Calculated properties

tetragonal Ag2Mg3P2S (P4/mmm), at 8 gigapascals
functional: PET-OMAD-S (machine-learned potential)
V/N: 16.2 Å³/atom

trigonal Al2In3BP6 (P3m1)
functional: optPBE-vdW
V/N: 22.3 Å³/atom

monoclinic C5FeO5 (C2/c), at 3 gigapascals
functional: r2SCAN+D3(BJ)
V/N: 12.8 Å³/atom
experiment: C5FeO5 (C2/c) at ambient pressure: volume 16.01 Å³/atom (diffraction)

Fe5BSi2 (I4/mcm)
functional: r2SCAN meta-GGA
formation energy: -0.22 eV/atom